We ran MACE-MPA-0 (machine-learned potential) on CdHg2Se3 in Imm2 and found that its K_0 is 39 GPa. When lutetium tantalate (LuTaO4) in Pc is calculated with DFT-PBEsol, the K_0 is 161 GPa. We ran rev-vdW-DF2 on SnPtS4 in P-3m1 and found that its K_0 is 43 GPa. When cubic perovskite cesium manganese fluoride is calculated with DFT (r2SCAN) (remark: not the ground state), the K_0 is 71 GPa. When manganese orthosilicate (Mn2SiO4) in Fd-3m is calculated with rigid-ion Morse (force field) (remark: not the ground state), the K_0 is 151 GPa. When Mn2SiO4 (Pnma) is measured, the bulk modulus is 129.8 GPa (single crystal, 295 K, Brillouin spectroscopy). We ran MACE-MPA-0 (machine-learned potential) on Pt2NI in P-4m2 and found that its K_0 is 71 GPa. When tin arsenide (SnAs) in Fm-3m (in the SnSb lattice) is calculated with DFT-PBEsol, the K_0 is 26 GPa. We ran Stillinger-Weber (force field) on Cd2STe in P-4m2 and found that its K_0 is 49 GPa. We ran MACE-MPA-0 (machine-learned potential) on GaB5P6 in Cm and found that its K_0 is 128 GPa. When zincblende SiGe is calculated with MACE-MPA-0 (machine-learned potential), the K_0 is 75 GPa. When CaF2-type cobalt disilicide is calculated with revPBE, the K_0 is 168 GPa. In the lab, CoSi2 (Fm-3m) shows a bulk modulus of 158 GPa (298 K, 660 Å film on Si(100), from fitted C11 and C12, Brillouin scattering). We ran PET-OMat-S (machine-learned potential) on C40 TaSi2 in P6422 and found that its K_0 is 180 GPa. In experiments on it, the bulk modulus is 192.5 GPa (295 K, resonant ultrasound spectroscopy). We ran PET-MAD-S 1.6 (machine-learned potential) on Ta2NbWSe8 in P2/m and found that its K_0 is 54 GPa. When Al3AsSb2 in P3m1 is calculated with PET-OMAD-S (machine-learned potential), the K_0 is 55 GPa. When Ba2OsAlO6 in Fm-3m is calculated with DFT (r2SCAN) (remark: not the ground state), the K_0 is 180 GPa. We ran PET-OMat-S (machine-learned potential) on BaSrIn4Bi4 in P-3m1 and found that its K_0 is 29 GPa.